Calculated properties

Cs2CuNbSe4 [#70] by PBE -> V/N 35.6 Å3/atom; vs measured: volume = 33.39 Å³/atom (293 K, diffraction)
K2LiYBi2 [P-4m2] by r2SCAN+rVV10 -> V/N 35.1 Å3/atom
Cs2PbMnF6 [#194] by r2SCAN+U -> V/N 20.1 Å3/atom
KOH·5H2O [Cmm2] by r2SCAN+rVV10 -> V/N 7.3 Å3/atom
ZrIrSn [#216] by r²SCAN -> V/N 21.5 Å3/atom; vs measured: ZrIrSn (P-62m): volume = 18.88 Å³/atom (diffraction)
Pt2Al3 [P-3m1] by r²SCAN -> V/N 15.9 Å3/atom
ordered Ba0.5Sr0.5O [#187] by r²SCAN -> V/N 18.7 Å3/atom
ordered Li2ZnGe0.5Si0.5 [#187] by r²SCAN -> V/N 15.9 Å3/atom
MgMnCu2P2 [#31] by r²SCAN -> V/N 14.2 Å3/atom
SrAu2Ga2 [#129] by r²SCAN -> V/N 21.4 Å3/atom
Ti4MoSi3 [#140] by r²SCAN -> V/N 15.2 Å3/atom
ZnS2 [Pa-3] by PBE -> V/N 18.0 Å3/atom
Pb2ThO4 [#129] by r²SCAN -> V/N 18.4 Å3/atom
Sr2Ni3CuP4 [#115], nonmagnetic calculation by r²SCAN -> V/N 16.9 Å3/atom
CsAuPb4 [I4/mcm] by r²SCAN -> V/N 38.8 Å3/atom
TlAg5Se3 [#63] by PBE -> V/N 23.2 Å3/atom